Calculated properties

* Sn2SiGeO8 (Pmmm): DFT-PBEsol volume 10.5 Å³ per atom
* Li₂TaNbO₆ (R3, #146), (0001)-plane biaxial strain: +2.4%, cell clamped out of plane: DFT-PBE hole mass (harmonic mean over directions) 2.140 m_e, energy relative to the unstrained cell 11.68 meV/atom, mean in-plane stress, positive in tension 6.905 GPa
* TiTaCo₂Si₂ (Pmn2₁, #31), +0.5% [001] uniaxial strain: DFT-PBEsol lattice constant a 3.632 Å, lattice constant b 6.106 Å, lattice constant c 6.932 Å, density 8.703 g/cm³, mean distance to the nearest neighbour 2.370 Å, shortest distance from Ti to its first shell of neighbours 2.581 Å
* HfTiCN (R3m, #160): DFT-r2SCAN density of states within about 0.2 eV of the Fermi level 0.291 states/eV per atom, mean Fermi velocity 6.757 10⁵ m/s
* Sb2S3 (R-3m): r²SCAN+rVV10 volume 24.3 Å³ per atom [experiment: Sb2S3 (Pnma): volume 24.33 Å³/atom (225 K, diffraction)]
* Pt₃SeS₅, atomically thin sheet, +0.75% equibiaxial in-plane strain: rSCAN calculated smallest direct gap 2.051 eV
* GeSi7 (Cm): DFT-PBEsol lowest optical phonon at the zone centre (negative if imaginary) 89.96 cm⁻¹
* ordered Hf₀.₅Zr₀.₅O₂ (P4̄m2, #115): DFT-PBEsol (remark: without LO-TO splitting) highest zone-center phonon frequency 656 cm⁻¹
* SrGa₂Al₂ (Imm2, #44): DFT-PBE volume 22.0 Å³ per atom
* W₂Cu₃Co₃ (Amm2, #38): PET-OMat-S (machine-learned potential) bulk modulus 216 GPa
* BiSb₃Se₂Te₄ (Pm, #6): PBE+D3(BJ) density 6.830 g/cm³, mean distance to the nearest neighbour 2.988 Å, lattice constant a 7.308 Å, lattice constant b 4.215 Å, lattice constant c 10.10 Å, β of the conventional cell 103.9 °
* Sr₂Sn₂As₃Cl₃ (Cm, #8): rev-vdW-DF2 volume 27.7 Å³ per atom
* Hf₂S₂SeTe (Pm, #6), -1.5% [010] uniaxial strain: PBE+D3(BJ) calculated band gap 0.00 eV
* Fe₂ZrO₄ (Fd3̄m, #227): DFT-PBE density 5.266 g/cm³, mean distance to the nearest neighbour 2.026 Å, lattice constant a 8.765 Å, mean distance from the Zr site to its 4 nearest neighbours 1.978 Å
* ZnSiO₃ (Imm2, #44), -1% (010) biaxial strain: DFT-PBEsol volume 8.6 Å³ per atom [experiment: unstrained ZnSiO3 (C2/c): volume 11.05 Å³/atom (diffraction)]
* Ta₂TiSi₆ (C222, #21): DFT-PBE formation energy -0.50 eV per atom
* La₂MnAlO₆ (P4/mmm, #123): DFT-PBEsol formation energy -3.06 eV per atom
* Ta₂WC₃ (C2/m, #12), at 15 gigapascals: DFT-PBEsol density of states within about 0.4 eV of the Fermi level 0.345 states/eV per atom
* SbBiSe₂Te (R3m, #160): PBE+D3(BJ) density 7.105 g/cm³, mean distance to the nearest neighbour 2.939 Å, lattice constant a 4.161 Å, lattice constant c 28.82 Å, mean distance from the Bi site to its 6 nearest neighbours 3.056 Å [experiment: a = 4.16, c = 29.41 Å (powder XRD of crushed crystals)]
* low cristobalite (SiO₂), at 4 gigapascals: SevenNet-l3i5 (machine-learned potential) volume 12.8 Å³ per atom [experiment: SiO2 (P41212) at ambient pressure: volume 14.27 Å³/atom (diffraction)]
* Se (Pbam, #55): PBE+D4 density of states within about 0.2 eV of the Fermi level 0.494 states/eV per atom, energy relative to the P3121 structure 102.2 meV/atom
* PtCuAl₃ (P3m1, #156): DFT-PBEsol volume 15.3 Å³ per atom
* CuInGeSe₄ (I4̄, #82): DFT-HSE06 calculated band gap 1.74 eV [experiment: CuInGeSe4 (tetragonal): band gap 1.3 eV]
* MgO, atomically thin sheet: DFT-PBE electron affinity 1.99 eV
* PdNiSi₂ (Pmn2₁, #31): vdW-DF-C09 density of states within about 0.2 eV of the Fermi level 0.264 states/eV per atom
* Mg₂AsI (R3m, #160): HSE06@PBE calculated smallest direct gap 1.518 eV
* In₂ScAlN₄ (Cm, #8), +2% [100] uniaxial strain: DFT-r2SCAN energy relative to the unstrained cell 2.926 meV/atom, uniaxial stress, positive in tension 3.493 GPa
* Sc₂O₃ (R3̄, #148): DFT-PBEsol bulk modulus 150 GPa [experiment: Sc2O3 (Ia-3): bulk modulus 189 GPa (powder, equation of state)]
* cuprite-type Ag₂O: CHGNet 0.3.0 (machine-learned potential) volume 19.1 Å³ per atom [experiment: volume 17.50 Å³/atom (diffraction)]
* SbNbC₂, atomically thin sheet, uniaxially strained in-plane by +1.2%, normal to a shortest lattice vector: HSE06@PBE calculated smallest direct gap 2.280 eV
* BaZnF2Cl2 (R-3m): DFT-PBEsol volume 23.0 Å³ per atom
* Mg₂GeSiN₄ (Pc, #7), +3.6% [100] uniaxial strain: HSE06@PBE calculated band gap 4.68 eV